First-principles data

Compound; Space group; Case; Method; Remark; Result; experimental value
Ni₃PtCo₂Si₆; Pm, no. 6; neutral antisite cobalt on the silicon sublattice (site 2 of 6), supercell size: 24 atoms; r2SCAN; -; "electronic density of states near the Fermi level (within about 0.4 eV) 0.397 states/eV per atom; electron spin polarization in an energy window around E_F -29.20 %; net magnetic moment of the simulation cell (spin only) 3.911 Bohr magnetons; maximum site-projected spin moment 1.537 Bohr magnetons"; -
CoFeB₂; I4̄m2, no. 119; (100) face, 4.4 Å thick film; PBEsol; -; electron work function 5.04 eV; -
tetragonal TiBaO₃; P4mm, no. 99; neutral oxygen-site vacancy (next to 1 Ti), 30-atom cell, μ_i = μ_i(pure element); vdW-DF; doubtful: it includes the strain energy of another functional's geometry; formation energy 5.71 eV; -
wurtzite GeC; -; -; PBEsol; -; "average high-frequency dielectric constant 7.956; n_∞ (orientational average) 2.821; double refraction (n_e − n_o) 0.060"; -
Cd₂SeTe; Cm, no. 8; antimony incorporated on the selenium sublattice (site 3 of 3), 16.7% Sb doping; PBE; -; "lattice constant a 15.06 Å; b lattice parameter 4.518 Å; c-axis length 13.01 Å; mean dopant-site bond length (CN = 4) 2.798 Å; atomic volume change ΔΩ/Ω_0 1.422 %"; -
hcp Al; P6₃/mmc, no. 194; -; EAM (force field); -; V/N 17.0 A^3/atom; Al (Fm-3m): volume 16.41 Å³/atom (diffraction)
rutile-type SiO₂; -; (100) face, 6.3 Å thick film; vdW-DF-cx; -; EA 4.13 eV; SiO2 (amorphous): electron affinity 0.9 eV (298 K)
alpha-PbO2-type GeO2; Pbcn; -; PBEsol; -; formation enthalpy -1.73 eV per atom; GeO2 (phase not stated): formation enthalpy -538 kJ/mol (298 K)
α-PbCsI₃; -; -; LDA; -; average electron effective mass 0.16 mₑ; -
Zn₂GaScIn₂O₈; Pm, no. 6; -; SevenNet-l3i5 (machine-learned potential); -; "polycrystalline shear modulus in the Voigt-Reuss-Hill approximation 52.78 GPa; VRH Young's modulus 141.3 GPa; highest Γ-point phonon frequency of the simulation cell 640.1 cm^-1; ΔH_mix relative to InGaZnO₄ (R3m) and InScZnO₄ (R3m) 0.077 meV per atom"; -
chalcopyrite CdGeAs₂; -; -; PBEsol; -; formation enthalpy -0.06 eV per atom; formation enthalpy -64.8 kJ/mol
AlIn₄P₃Sb₂; Cm, no. 8; -; PBEsol; -; "lattice constant a 7.420 Å; b lattice parameter 4.284 Å; c-axis length 17.68 Å"; -
TaMoS3Se; P3m1; neutral Mo vacancy, 24-atom cell; LDA; -; electronic density of states near the Fermi level (within about 0.4 eV) 0.631 states/eV per atom; -
zinc-blende GaP; F-43m; (110) surface, 3.9 Å film; PBEsol; doubtful: it includes the strain energy of another functional's geometry; specific surface energy 0.73 J/m2; surface energy 1.5 J/m² (single crystal, (110) face, indentation bend fracture)
3C-AlN; -; (110) face, 12.4 Å thick film; PBE0@PBE; -; EA 2.35 eV; AlN (wurtzite, P63mc): electron affinity 1.9 eV (298 K)
K2S; Fm-3m; (111) surface, 8.5 Å film; PBE; doubtful: it includes the strain energy of another functional's geometry; specific surface energy 0.17 J/m2; -
In₆PAs₃Sb₂; Cm, no. 8; cadmium incorporated on the indium sublattice (site 2 of 6), substituted fraction x = 1/12; PET-OMat-S (machine-learned potential); -; energy of substitution 0.10 eV; -
Sb₂STe₂; R3m, no. 160; sheet, 3 layers thick; PBE+D3(BJ); doubtful; electron work function 3.88 eV; Sb2STe2 (R-3m): work function 5 eV (single crystal, (0001) face, two-photon photoemission)
Ti₅WC₆; P1̄, no. 2; -; r2SCAN; -; electronic density of states near the Fermi level (within about 0.4 eV) 0.250 states/eV per atom; -
Zn₃SeTe₂; Cmc2₁, no. 36; neutral tellurium-site vacancy (site 2 of 2), supercell size: 24 atoms; HSE06@PBE; -; "calculated max. energy gap near E_F 1.849 eV; calculated occupied-unoccupied gap 1.849 eV"; -
Ni₂Pd₃PtSi₃; Amm2, no. 38; (010) face, 15.8 Å thick film; LDA; -; electron work function 4.81 eV; -
SnGe₂Se₃; Cm, no. 8; (010) face, 6.0 Å thick film; PBEsol; -; EA 4.06 eV; -
ZrPtSi2; Pmn21; -; r2SCAN; -; electronic density of states near the Fermi level (within about 0.2 eV) 0.261 states/eV per atom; -
VMoWS₆; Cm, no. 8; -; rev-vdW-DF2; -; formation enthalpy -1.01 eV per atom; -
TiHf₂N₃; C2/m, no. 12; (100) face, 19.9 Å thick film; r2SCAN; -; electron work function 2.36 eV; -
CoGe; Pm-3m; (110) surface, 8.2 Å film; AM05; doubtful: it includes the strain energy of another functional's geometry; specific surface energy 0.88 J/m2; -
ZrHfO₄; P2₁/m, no. 11; -; PBEsol; -; "lattice constant a 6.276 Å; b lattice parameter 3.575 Å; c-axis length 6.278 Å; mass density 8.403 g cm⁻³; avg. NN distance r_NN 2.069 Å; β angle of the conventional unit cell 110.6 deg"; -
WGeSi; -; (100) film, about 8 Å thick, with Ti for the outermost Ge; LDA; -; electronic density of states near the Fermi level (within about 0.2 eV) 0.621 states/eV per atom; -
NbHf₃N₄; C2/m, no. 12; -; PET-OMAD-S (machine-learned potential); -; "polycrystalline shear modulus in the Voigt-Reuss-Hill approximation 151.5 GPa; VRH Young's modulus 380.4 GPa; Poisson's ratio (Hill) 0.256; v_L (polycrystal) 6.024 km/s; isotropic aggregate V_S 3.452 km/s; Debye temperature Θ_D from the average sound velocity 510.7 K"; -
Al₂CS; R3m, no. 160; -; PET-MAD-S 1.6+D3(BJ) (machine-learned potential); -; elastic constant C44 49.66 GPa; -
ReMoS₂Te₂; Imm2, no. 44; -; LDA; -; electronic density of states near the Fermi level (within about 0.4 eV) 0.399 states/eV per atom; -
paratellurite (TeO₂); -; -; PBEsol; -; "lattice constant a 4.812 Å; c-axis length 7.455 Å; mass density 6.140 g cm⁻³; avg. NN distance r_NN 1.902 Å; minimum interatomic distance 1.902 Å"; a = 4.81, c = 7.613 Å (paratellurite, tetragonal), density 5.9 g/cm³ (paratellurite, single crystal, 293 K)